compound  symmetry  system  theory  cell volume per atom [Å3/atom]  measured
stannite CZTSe  -  -2.4% biaxial strain parallel to (110)  MACE-MPA-0 (machine-learned potential)  23.3  unstrained Cu2ZnSnSe4 (I-42m): volume 22.93 Å³/atom (diffraction)
ZnReS4  #10  -  DFT-PBEsol  16.6  -